DFT results

DFT (r2SCAN) run on ZrTaN2 [R-3m, no. 166] finished: volume = 11.3 Å3/atom
r2SCAN+rVV10 run on Hg5As2Br4 [I-4] finished: ΔE_f = -0.32 eV/atom
DFT (r2SCAN) run on SrZn2As2 [P-3m1, no. 164] finished: static ε_r = 18.2
a learned potential, on a structure that the potential relaxed and DFT didn't run on RhPd3Pt4P [Cmcm, no. 63] finished: volume of the MLFF-optimized structure without DFT optimization = 14.43 Å3/atom, formation energy from a machine-learning potential on its own relaxed structure without DFT relaxation = -0.192 eV/atom, ML-potential decomposition energy (negative if stable, structure relaxed by the potential and not by DFT) = 74 meV per atom
hybrid DFT (HSE06) run on NaLiSnTeO6 [R3, no. 146] finished: ΔE_f = -1.50 eV/atom
DFT (r2SCAN) run on CdBeSi2O6 [C222, no. 21] finished: static ε_r = 6.4
r2SCAN+D4 run on alpha-hafnium nitride iodide finished: density = 7.32 g/cc, energy relative to competing phases = -123 meV per atom
r2SCAN+rVV10 run on BiAlBr6 [R3, no. 146] finished: volume = 31.1 Å3/atom [experiment: BiAlBr6 (P-1): volume 33.22 Å³/atom (diffraction)]